Calculated properties

Formula & Symmetry & System & Theory & Result & experimental value \\
\hline
HfNbSi2C4 & P3m1 & -0.75% uniaxial strain along [0001] & DFT (PBEsol) & lattice parameter a 3.274 Å; c-axis lattice parameter 21.62 Å; volumetric mass density 6.216 g/cm^3; mean distance to the closest neighbouring atom 1.950 Å; min. Hf–1NN distance 2.067 Å; distance from Hf to its farthest first-shell neighbor 2.266 Å & - \\
K2CuAs & Cmcm & -1.5% biaxial strain in the (001) plane & DFT (PBE) & lattice parameter a 9.999 Å; unit-cell parameter b 7.508 Å; c-axis lattice parameter 6.042 Å; volumetric mass density 3.172 g/cm^3; mean distance to the closest neighbouring atom 2.863 Å; min. Cu–1NN distance 2.352 Å & - \\
Li$_2$MgMn$_3$O$_8$ & R-3m, rhombohedral & uniaxial strain ε = +1.2% along [0001] & DFT (PBEsol) & lattice parameter a 5.695 Å; c-axis lattice parameter 14.68 Å; volumetric mass density 4.000 g/cm^3; mean distance to the closest neighbouring atom 1.911 Å; min. Mn–1NN distance 1.891 Å; distance from Mn to its farthest first-shell neighbor 1.933 Å & - \\
Sn$_4$S$_7$Se & Cm, monoclinic & - & PBE+D3(BJ) & lattice parameter a 13.30 Å; unit-cell parameter b 3.690 Å; c-axis lattice parameter 12.77 Å; volumetric mass density 4.696 g/cm^3; mean distance to the closest neighbouring atom 2.590 Å; β angle of the conventional unit cell 118.6 degrees & - \\
TiTaRu$_2$ & P4/mmm, tetragonal & under biaxial strain of +2% in the (110) plane & DFT (PBEsol) & lattice parameter a 3.064 Å; c-axis lattice parameter 6.426 Å; volumetric mass density 11.87 g/cm^3; mean distance to the closest neighbouring atom 2.642 Å; min. Ti–1NN distance 2.621 Å; distance from Ti to its farthest first-shell neighbor 2.693 Å & - \\
CuAu-ordered copper indium diselenide & - & under biaxial strain of -2% in the (001) plane & r2SCAN meta-GGA & lattice parameter a 4.044 Å; c-axis lattice parameter 5.928 Å; volumetric mass density 5.761 g/cm^3; mean distance to the closest neighbouring atom 2.462 Å; min. Se–1NN distance 2.413 Å; distance from Se to its farthest first-shell neighbor 2.608 Å & unstrained CuInSe2 (I-42d): density = 5.65 g/cm³ (298 K) \\
NiIrCl$_6$ & C2, monoclinic & uniaxial strain ε = -4.5% along [100] & PBE+D3(BJ) & lattice parameter a 5.697 Å; unit-cell parameter b 10.49 Å; c-axis lattice parameter 5.908 Å; volumetric mass density 4.566 g/cm^3; mean distance to the closest neighbouring atom 2.314 Å; min. Cl–1NN distance 2.297 Å & - \\
LuPb$_2$AsO$_6$ & P4/mmm, tetragonal & at a pressure of 5 GPa & r2SCAN meta-GGA & lattice parameter a 4.113 Å; c-axis lattice parameter 7.736 Å; volumetric mass density 9.646 g/cm^3; mean distance to the closest neighbouring atom 2.096 Å; min. O–1NN distance 1.698 Å; distance from O to its farthest first-shell neighbor 2.057 Å & - \\
Co6Hg3Al2 & P63/mcm & - & DFT (PBE) & lattice parameter a 6.648 Å; c-axis lattice parameter 8.626 Å & - \\
trigonal MoV₂TaCN₃ & P3m1 & +1.2% (0001) biaxial strain & DFT (PBE) & lattice parameter a 2.883 Å; c-axis lattice parameter 11.04 Å; volumetric mass density 9.046 g/cm^3; mean distance to the closest neighbouring atom 2.132 Å; min. Mo–1NN distance 2.178 Å; distance from Mo to its farthest first-shell neighbor 2.210 Å & - \\
PbSnBi$_2$ & P3m1, trigonal & - & DFT (PBE) & lattice parameter a 5.062 Å; c-axis lattice parameter 6.980 Å; volumetric mass density 7.977 g/cm^3; mean distance to the closest neighbouring atom 3.158 Å; min. Sn–1NN distance 3.157 Å; distance from Sn to its farthest first-shell neighbor 3.694 Å & - \\
SnSi$_7$ & Cm, monoclinic & - & DFT (PBEsol) & lattice parameter a 14.63 Å; unit-cell parameter b 3.919 Å; c-axis lattice parameter 6.798 Å; volumetric mass density 3.028 g/cm^3; mean distance to the closest neighbouring atom 2.379 Å; β angle of the conventional unit cell 117.5 degrees & - \\
Zr2TiPdSi4 & Pm & -1.2% biaxial strain in the (001) plane & DFT (PBE) & lattice parameter a 5.019 Å; unit-cell parameter b 3.682 Å; c-axis lattice parameter 7.209 Å; volumetric mass density 5.598 g/cm^3; mean distance to the closest neighbouring atom 2.507 Å; min. Zr–1NN distance 2.647 Å & - \\
Zr$_3$Ti$_3$In$_2$C$_2$ & P-4m2, tetragonal & under biaxial strain of +0.75% in the (001) plane & DFT (PBE) & lattice parameter a 4.458 Å; c-axis lattice parameter 8.780 Å; volumetric mass density 6.386 g/cm^3; mean distance to the closest neighbouring atom 2.375 Å; min. Zr–1NN distance 2.229 Å; distance from Zr to its farthest first-shell neighbor 2.273 Å & - \\
InI (indium(I) iodide) & Cmcm, orthorhombic & uniaxial strain ε = +1.6% along [010] & r2SCAN meta-GGA & lattice parameter a 4.862 Å; unit-cell parameter b 13.09 Å; c-axis lattice parameter 4.812 Å; volumetric mass density 5.242 g/cm^3; mean distance to the closest neighbouring atom 3.244 Å; min. I–1NN distance 3.244 Å & InI (Cmcm): a = 4.763, b = 12.781, c = 4.909 Å (diffraction, on the paper's own axes); unstrained InI (orthorhombic, Cmcm): density = 5.31 g/cm³ (298 K) \\
CdSnO$_2$ & Pm, monoclinic & - & rev-vdW-DF2 & lattice parameter a 3.814 Å; unit-cell parameter b 3.659 Å; c-axis lattice parameter 5.297 Å; volumetric mass density 6.080 g/cm^3; mean distance to the closest neighbouring atom 2.141 Å; β angle of the conventional unit cell 103.5 degrees & - \\
In2GaAlO6 & P-6m2 & -0.75% biaxial strain in the (0001) plane & DFT (PBEsol) & lattice parameter a 3.264 Å; c-axis lattice parameter 12.04 Å; volumetric mass density 6.310 g/cm^3; mean distance to the closest neighbouring atom 1.961 Å; min. Al–1NN distance 1.882 Å; distance from Al to its farthest first-shell neighbor 1.885 Å & - \\
Ga$_4$Al$_2$P$_5$As & Pmm2, orthorhombic & - & DFT (PBEsol) & lattice parameter a 3.879 Å; unit-cell parameter b 3.880 Å; c-axis lattice parameter 16.44 Å; volumetric mass density 3.775 g/cm^3; mean distance to the closest neighbouring atom 2.370 Å & - \\
TaNi3Cu3Ga & Pmmm & at 8 GPa & DFT (PBEsol) & lattice parameter a 3.637 Å; unit-cell parameter b 3.799 Å; volumetric mass density 11.09 g/cm^3; mean distance to the closest neighbouring atom 2.455 Å; min. Ta–1NN distance 2.497 Å; distance from Ta to its farthest first-shell neighbor 2.630 Å & - \\
Hf1 Nb1 O6 Sr2 & P4/mmm & - & DFT (PBE) & lattice parameter a 4.105 Å; c-axis lattice parameter 8.224 Å; volumetric mass density 6.503 g/cm^3; mean distance to the closest neighbouring atom 2.212 Å & - \\
PbHgSe2 & R-3m & at 3 GPa & DFT (PBE) & lattice parameter a 4.206 Å; c-axis lattice parameter 20.15 Å; volumetric mass density 9.128 g/cm^3; mean distance to the closest neighbouring atom 2.919 Å; min. Hg–1NN distance 2.884 Å; distance from Hg to its farthest first-shell neighbor 2.884 Å & - \\
Ga3Al2BN6 & Cm & - & DFT (PBEsol) & lattice parameter a 11.23 Å; unit-cell parameter b 3.056 Å; c-axis lattice parameter 7.334 Å; volumetric mass density 4.898 g/cm^3; mean distance to the closest neighbouring atom 1.796 Å; β angle of the conventional unit cell 105.4 degrees & - \\
GdNdFe$_{12}$P$_7$ & P-6, hexagonal & - & PBE+U & lattice parameter a 9.004 Å; c-axis lattice parameter 3.670 Å & - \\
In$_3$Ga$_2$P$_4$As & R3m, rhombohedral & uniaxial strain ε = +0.75% along [0001] & DFT (PBE) & lattice parameter a 4.116 Å; c-axis lattice parameter 50.91 Å; volumetric mass density 4.554 g/cm^3; mean distance to the closest neighbouring atom 2.477 Å; min. As–1NN distance 2.516 Å; distance from As to its farthest first-shell neighbor 2.682 Å & - \\